At the HSEsol level, Al3PAs2 (I-4m2, tetragonal) (external pressure of 3 GPa) shows a calculated band gap of 1.97 eV.
At the PET-OMat-S (machine-learned potential) level, Ga2NSb (Pmc21, orthorhombic) (+2.4% [100] uniaxial strain, lateral dimensions fixed) shows an energy relative to the unstrained cell of 3.102 meV/atom and a uniaxial stress, positive in tension of 2.052 GPa.
At the PBEsol+DMFT level, NiGeO3 (R3c, rhombohedral) (in the NiSnO3 lattice) shows a largest lasting moment of a d shell in the paramagnet of 1.898 μB and a largest instantaneous moment of a d shell of 1.926 μB.
At the vdW-DF3-opt2 level, BS (Fmm2, orthorhombic) shows a formation energy of -0.52 eV/atom.
At the optB88-vdW level, Mo2Ru2CN (Imm2, orthorhombic) shows a density of states within about 0.2 eV of the Fermi level of 0.680 states/eV per atom.
According to MEAM (force field), L12 VPd3 (remark: not the ground state) has a bulk modulus of 221 GPa. Measurements on VPd3 (I4/mmm) find a bulk modulus of 180.3 GPa (ultrasonic sound velocities at 10 MHz).
According to r2SCAN+D4, Mg2CdZnSe4 (P-4m2, tetragonal) has a static dielectric constant of 8.1.
According to r²SCAN, Mg2CdHgZn2Te6 (P2, monoclinic) ((001) in-plane biaxial strain of -1.2%) has an energy relative to the unstrained cell of 2.316 meV/atom and a mean in-plane stress, positive in tension of -1.077 GPa.
At the PBEsol level, MgB2SiO6 (R-3, rhombohedral) shows a bulk modulus of 172 GPa.
At the r2SCAN+rVV10 level, RbMgInCl6 (P312, trigonal) shows an electron effective mass of 0.77 m_e.
According to HSE06, Cu2CoSiSe4 (Fmm2, orthorhombic) has a largest spin moment on one atom of 2.464 μB.
At the GAM level, In3AlAs2Sb2 (P3m1, trigonal) shows a volume of 32.8 Å³/atom.
According to HSE06, VCoGe (P63/mmc, hexagonal) (-2.4% (0001) biaxial strain, out-of-plane dimension fixed) has a calculated band gap of 0.00 eV.
According to HISS, Sc3S2 (R-3m, rhombohedral) has a density of states within about 0.2 eV of the Fermi level of 0.526 states/eV per atom.
According to PBEsol, Hf4AgSnN2 (P-6m2, hexagonal) has a resistivity at 300 K of 26.1 μΩ cm.
At the PBEsol level, Cs2CaGeCl6 (Fm-3m) (remark: without LO-TO splitting) shows a highest zone-center phonon of 270 cm-1.
According to PET-OMAD-S (machine-learned potential), Ba2Pb2SbSe2Br (I4/mmm) has a formation energy of -1.07 eV/atom.
At the r²SCAN level, MoPt2-type WPt2 (-1.5% [100] uniaxial strain) shows a lowest optical phonon at the zone centre (negative if imaginary) of 109.5 cm⁻¹.
At the PET-OMat-S (machine-learned potential) level, HfTiNbPd (Cmm2, orthorhombic) shows a volume of 17.9 Å³/atom.
According to MS-B86bl, YZnGa (P63mc, hexagonal) has a volume of 20.0 Å³/atom.
According to PBEsol, wurtzite GaN (P63mc) has a formation energy of -0.61 eV/atom. In the lab, it shows a formation enthalpy of -160 kJ/mol (298 K, thermochemical tables).
According to MS2, LiScRhSb (F-43m, cubic) has an electron effective mass of 0.48 m_e.
According to PBEsol, Zr3CuGa5 (P-62m, hexagonal) has a lowest optical phonon at the zone centre (negative if imaginary) of 99.45 cm⁻¹, a resistivity from phonons at 300 K (in the basal plane) of 109.5 μΩ cm, a resistivity from phonons at 300 K (along c) of 122.6 μΩ cm, an electron-phonon coupling constant λ of 0.969 and an electrons' mean free path at 300 K of 1.605 nm.
At the LDA level, Li2Al2Se3Te (C2, monoclinic) shows a hole mass (harmonic mean over directions) of 0.517 m_e.